Calculated properties

At the HSE level, Ba₂HfSe₄ (I4/mmm) (+1.5% isotropic strain within the (001) plane) shows a volume of 31.9 Å3/atom. According to MACE-MPA-0 (machine-learned potential), RhNi2Zn3 (P4/mmm) has a volume of 12.7 Å3/atom. According to CHGNet 0.3.0 (machine-learned potential), Mg₂Zn₃S₅ (R3m) has a volume of 21.4 Å3/atom. At the GGA-PBEsol level, MoSbF6 (R-3) (remark: doubtful: two programs disagree under PBEsol) shows a volume of 16.7 Å3/atom. According to PET-OMat-S (machine-learned potential), BiCuO4 (Cmmm) has a volume of 12.3 Å3/atom. According to DFT-LDA, Ga₃In₂As₄Sb (Imm2) has a volume of 25.4 Å3/atom. At the GGA-PBEsol level, Cs6OTe2 (P-3m1) shows a volume of 40.7 Å3/atom. According to DFT-LDA, CuTlSe₂ (P4̄m2) has a volume of 24.2 Å3/atom. When CuTlSe2 (I-42d) is measured, the volume is 24.81 Å³/atom (diffraction). At the CHGNet 0.3.0+D3(BJ) (machine-learned potential) level, SC16 gallium arsenide (+1.5% isotropic strain within the (111) plane) shows a volume of 20.8 Å3/atom. When unstrained GaAs (F-43m) is measured, the volume is 22.59 Å³/atom (diffraction). According to r²SCAN, YSc₂In₃S₆ (C2/m) has a volume of 23.7 Å3/atom. At the r²SCAN level, full-Heusler TaFe2Al (Fm-3m) shows a volume of 12.6 Å3/atom. At the SG4 level, In4PBi3 (P-43m) shows a volume of 34.3 Å3/atom. At the r²SCAN-L level, cesium hydrosulfide (I4/m) shows a volume of 25.7 Å3/atom. At the r²SCAN level, Mg4LaZn (P4/mmm) shows a volume of 23.4 Å3/atom. At the HSE level, Rb₂SrIn (P4/mmm) shows a volume of 57.7 Å3/atom. According to PET-OMat-S (machine-learned potential), palladium silicide (P4/nmm) has a volume of 14.9 Å3/atom. In experiments on Pd2Si (P-62m), the volume is 13.94 Å³/atom (diffraction). At the DFT-LDA level, Ga3AlSb4 (Amm2) shows a volume of 28.0 Å3/atom. At the PET-OMat-S (machine-learned potential) level, La₃Tl₂Zn (P3̄m1) shows a volume of 30.3 Å3/atom. At the PET-OMat-S (machine-learned potential) level, RbNaLi2Se2 (P4mm) shows a volume of 25.4 Å3/atom. According to GGA-PBEsol, Pb₆S₅Se (P3̄m1) has a volume of 26.1 Å3/atom. According to GGA-PBEsol, MoWGe₂Si₂ (Cmmm) has a volume of 14.1 Å3/atom. At the r²SCAN level, KNaS (P6₃/mmc) shows a volume of 25.4 Å3/atom. According to BEEF-vdW, Hf₂WPd (P4/mmm) (ε_[110] = +1.5%, uniaxial) has a volume of 18.6 Å3/atom. According to PET-OMat-S (machine-learned potential), kesterite Ag₂ZnSiS₄ has a volume of 21.3 Å3/atom. At the GGA-PBEsol level, MnFeAl2 (P4/mmm) (-1% biaxial strain in the (100) plane) shows a volume of 11.9 Å3/atom. At the r²SCAN level, Hg₃PI₃ (Pm) shows a volume of 36.3 Å3/atom. According to GGA-PBEsol, Pb₂SnGeP₄ (I4̄) has a volume of 24.5 Å3/atom. At the PET-MAD-S 1.6 (machine-learned potential) level, Pb₃Mg₂S₃Se₂ (R3m) shows a volume of 24.1 Å3/atom. According to SCAN, SiC (P42/mnm) (-1.6% biaxial strain in the (001) plane) has a volume of 10.4 Å3/atom. When unstrained SiC (24-layer polytype, R3m) is measured, the volume is 10.37 Å³/atom (diffraction). At the r²SCAN level, CsKH₂S₂ (Pm) shows a volume of 27.7 Å3/atom. According to GGA-PBEsol, RbIn₂ (Imma) has a volume of 32.8 Å3/atom. According to vdW-DF3-opt2, WCoPt (Imm2) has a volume of 13.7 Å3/atom.